DFT results

With HSE06, we obtain for γ′-trinickel aluminide (-1% biaxial strain in the (001) plane) a D(E) averaged from about 0.2 eV below to about 0.2 eV above EF of 0.213 states/eV per atom, a spin polarization near EF of 14.52 % and a largest local magnetic moment (spin contribution) of 0.564 μB. When unstrained Ni3Al (cubic Cu3Au type (L1_2), Pm-3m) is measured, the ordered moment is 0.075 μB (for Ni, magnetisation).

Calculations on tetragonal manganese mononitride (I4/mmm) with r2SCAN+SOC yield a net magnetic moment μ of 0.00 μB/atom.

With r²SCAN, we obtain for hexagonal tungsten carbide (P-6m2) (+3% uniaxial strain along [11-20], other dimensions held) a D(E) averaged from about 0.2 eV below to about 0.2 eV above EF of 0.138 states/eV per atom, a strain energy of 19.74 meV/atom and an applied uniaxial stress (σ > 0 for tension) of 19.67 GPa.

With r²SCAN, we obtain for WIrCoCu (F-43m) (at 6 GPa) a theoretical band gap of 0.00 eV.

With PBEsol, we obtain for Tl2SnF6 (Fm-3m) a ν_VRH of 0.369, a longitudinal acoustic velocity (polycrystalline average) of 2.069 km/s, a polycrystalline transverse sound velocity of 0.941 km/s and a θD from the mean sound velocity of 120.9 K.

With DD-RSH-CAM, we obtain for monoclinic Cs2BaZn2Se4 (C2/m) a theoretical band gap of 3.39 eV.

Calculations on ScBiO4 (Cmmm) (at 4 GPa) with PBEsol yield a theoretical Eg (direct) of 0.352 eV.

With OFR2, we obtain for Sn2ZrS4Te2 (P-3m1) (at 2 GPa) a D(E) averaged from about 0.2 eV below to about 0.2 eV above EF of 0.266 states/eV per atom.